Computed values

PET-OMAD-S (machine-learned potential) predicts that In7P5As2 in C2 (C2 order with 52% unlike pairs) has a volume of 26.2 Å³/atom.
GW (G0W0 from PBE) predicts that STO in Amm2 (+0.8% uniaxial strain along [100]) (remark: doubtful: the cell may not be fully relaxed) has a computed smallest direct gap of 3.751 eV. When unstrained SrTiO3 (perovskite, Pm-3m) is measured, the smallest direct gap is 3.75 eV (ellipsometry).
PET-OMat-S (machine-learned potential) predicts that SnCd$_{2}$SeTe$_{2}$ in P$\bar{3}$m1 has an energy of formation of -0.34 eV/atom.
GW (G0W0 from PBEsol) predicts that alpha-sodium aluminate has a computed smallest direct gap of 7.365 eV.
MACE-MPA-0 (machine-learned potential) predicts that BaCaHf$_{2}$O$_{6}$ in I4mm has an energy of formation of -3.48 eV/atom.
SevenNet-l3i5 (machine-learned potential) gives a 2D slab of VSn$_{2}$S$_{6}$ (-1% biaxial strain in its plane) an energy relative to the unstrained cell of 1.898 meV/atom and a mean in-plane stress, positive in tension of -0.824 N/m.
PBE predicts that Ga$_{3}$AlP$_{4}$ in Cm (+3% biaxial strain in the (001) plane, other dimensions held) has a computed smallest direct gap of 1.115 eV.
PBEsol predicts that ScGaP$_{2}$O$_{8}$ in P$\bar{4}$ (+2% biaxial strain in the (001) plane) has an energy relative to the unstrained cell of 1.014 meV/atom and a mean in-plane stress, positive in tension of 0.490 GPa.
PET-OMat-S (machine-learned potential) predicts that Mg$_{2}$SSe in P3m1 has a volume of 25.0 Å³/atom.
r2SCAN+rVV10 predicts that SnSi$_{4}$C$_{3}$Ge$_{2}$ in R3m (remark: doubtful: it includes the strain energy of another functional's geometry) has an energy of formation of 0.11 eV/atom.
PBE+D3(BJ) predicts that TaVO$_{5}$ in P2$_{1}$/m (+3.6% biaxial strain in the (001) plane, other dimensions held) (remark: doubtful) has a hole mass (harmonic mean over directions) of 2.243 m_e.
EAM (force field) predicts that Fe2CoCu in Cmmm has a bulk modulus of 131 GPa.
r2SCAN+rVV10 gives Ru$_{2}$Cl$_{3}$Br$_{3}$ in Amm2 a density of states within about 0.2 eV of the Fermi level of 0.714 states/eV per atom.
PET-OMat-S (machine-learned potential) predicts that a 2D slab of In$_{5}$GaTe$_{2}$Se$_{4}$ (+3% biaxial strain in its plane) has an energy relative to the unstrained cell of 11.94 meV/atom and a mean in-plane stress, positive in tension of 1.610 N/m.
PBEsol gives Co2NiSi6 in P-3m1 (-1.5% biaxial strain in the (0001) plane) a computed band gap of 0.00 eV.
HSE06 gives a sheet of PbBi2Te4 a computed band gap of 1.47 eV.
HSEsol gives S$_4$VW in #187 (+3% biaxial strain parallel to (10$\bar{1}$0)) a net moment of 0.17 μB/atom.
LDA gives Al6P2As3Sb in P3m1 a volume of 17.8 Å³/atom.
PBE predicts that Ge$_{3}$Si$_{3}$N$_{8}$ in C2 (remark: doubtful: it includes the strain energy of another functional's geometry) has an energy of formation of -0.47 eV/atom.
PBEsol gives TiWO$_{5}$ in Pmn2$_{1}$ (at 6 GPa) a lattice constant a of 3.763 Å, a lattice constant b of 3.800 Å, a lattice constant c of 12.39 Å, a density of 5.842 g/cm³ and a mean distance to the nearest neighbour of 1.809 Å.
PBE gives Cd$_{2}$HfSnO$_{6}$ in R3 a density of 7.901 g/cm³, a mean distance to the nearest neighbour of 2.106 Å, a lattice constant a of 5.588 Å, a lattice constant c of 14.41 Å and a mean distance from the Cd site to its 3 nearest neighbours of 2.237 Å.
PET-OMAD-S (machine-learned potential) predicts that YSc$_{2}$InN$_{4}$ in R3m has a shear modulus (Hill average) of 112.4 GPa, a Young's modulus (Hill average) of 280.1 GPa, an elastic constant C11 of 353.0 GPa, an elastic constant C12 of 108.2 GPa, an elastic constant C13 of 95.32 GPa and an elastic constant C33 of 351.0 GPa.
PET-OMAD-S (machine-learned potential) gives Pb$_{4}$C$_{3}$Ge in Amm2 a bulk modulus of 68 GPa.
PBEsol predicts that MgZn$_{7}$O$_{8}$ in Pm (-1.5% uniaxial strain along [001]) has a hole mass (harmonic mean over directions) of 0.508 m_e.
PBE+D3 gives InGa$_{2}$AlSb$_{4}$ in R3m (-1% biaxial strain in the (11-20) plane) a volume of 31.0 Å³/atom.
rev-vdW-DF2 gives a 2D slab of Mo$_{2}$SSe$_{3}$ (remark: without LO-TO splitting) a top optical phonon of 406 cm-1.
PBE predicts that Zr2SnTiO8 in I-42m has a volume of 11.4 Å³/atom.
SCAN gives Ca2ZrTiO6 in Fm-3m a mean electron mass of 0.65 m_e.
r2SCAN+D3(BJ) gives Ga$_{3}$PAs$_{2}$ in Imm2 a volume of 21.6 Å³/atom.
PBEsol predicts that MgZnO$_{2}$ in P3m1 has a lattice constant a of 3.263 Å, a lattice constant c of 15.44 Å, a density of 4.258 g/cm³, a mean distance to the nearest neighbour of 1.973 Å, a shortest distance from O to its first shell of neighbours of 1.962 Å and a longest distance from O to its first shell of neighbours of 1.993 Å.
rev-vdW-DF2 gives TiMoTe$_{4}$ in P$\bar{6}$m2 (-1.5% biaxial strain in the (0001) plane) a density of states within about 0.2 eV of the Fermi level of 0.358 states/eV per atom, an energy relative to the unstrained cell of 4.018 meV/atom and a mean in-plane stress, positive in tension of -1.529 GPa.
PET-OMat-S (machine-learned potential) gives RuPdNi$_{2}$Ge$_{4}$ in Pm a shear modulus (Hill average) of 45.35 GPa, a Young's modulus (Hill average) of 122.4 GPa, a Poisson's ratio (Hill average) of 0.350, a longitudinal speed of sound in a polycrystal of 4.775 km/s, a transverse speed of sound in a polycrystal of 2.295 km/s and an elastic Debye temperature of 312.6 K.